SrB₂O₃(OH)₂ in P2₁/c by the RPA on the volume (on r2SCAN's orbitals) → V_0 (RPA) 8.78 Å^3/atom
berlinite (AlPO₄) in P3₂21 by the RPA on the volume (on r2SCAN's orbitals) → V_0 (RPA) 12.90 Å^3/atom; vs lab value: volume 12.89 Å³/atom (diffraction)
sodium cobalt aluminum oxide Na₂CoAlO₄ in R3̄m by the RPA on the volume (on PBEsol's orbitals) → V_0 (RPA) 9.50 Å^3/atom
lithium niobium cobalt boride LiNbCo₂B₈ in Amm2 by the RPA on the volume (on r2SCAN's orbitals) → V_0 (RPA) 8.27 Å^3/atom
iron cobalt silicide FeCoSi₂ in P2₁ by the RPA on the volume (on r2SCAN's orbitals) → V_0 (RPA) 10.98 Å^3/atom
sodium iron oxide NaFeO₃ in R3̄ by the RPA on the volume (on r2SCAN's orbitals) → V_0 (RPA) 11.08 Å^3/atom
lithium technetium oxide LiTcO₄ in F4̄3m by the RPA on the volume (on r2SCAN's orbitals) → V_0 (RPA) 24.92 Å^3/atom
B₂O₃-I by the RPA on the volume (on r2SCAN's orbitals) → V_0 (RPA) 9.06 Å^3/atom; vs lab value: volume 9.05 Å³/atom (diffraction)
cesium silver iodide CsAgI₂ in Cmcm by the RPA on the volume (on r2SCAN's orbitals) → V_0 (RPA) 39.92 Å^3/atom
Ga₂GeO₅ in Pnnm by the RPA on the volume (on r2SCAN's orbitals) → V_0 (RPA) 12.26 Å^3/atom
magnesium cobalt hydride Mg₃Co₂H₁₂ in P4̄m2 by the RPA on the volume (on r2SCAN's orbitals) → V_0 (RPA) 7.32 Å^3/atom
Li₅MgSbTe₂ in P3m1 by the RPA on the volume (on r2SCAN's orbitals) → V_0 (RPA) 23.11 Å^3/atom